PET-OMat-S+D3(BJ) (machine-learned potential) run on demicheleite-(Br) (bismuth sulfide bromide) (No. 62) finished: volume = 26.8 Å³/atom [observed: volume 26.00 Å³/atom (diffraction)]
WC run on cubic AlNb6Sb (No. 200) finished: calculated band gap = 0.00 eV
MACE-MPA-0 (machine-learned potential) run on rhombohedral Al3Eu2Ga (No. 166), -2.25% biaxial strain in the (0001) plane, other dimensions held finished: energy relative to the unstrained cell = 10.17 meV/atom, mean in-plane stress, positive in tension = -3.529 GPa
GFN1-xTB (tight binding) run on trigonal Ge5Si3 (No. 156), +1% biaxial strain in the (0001) plane finished: energy relative to the unstrained cell = 2.220 meV/atom, mean in-plane stress, positive in tension = 1.509 GPa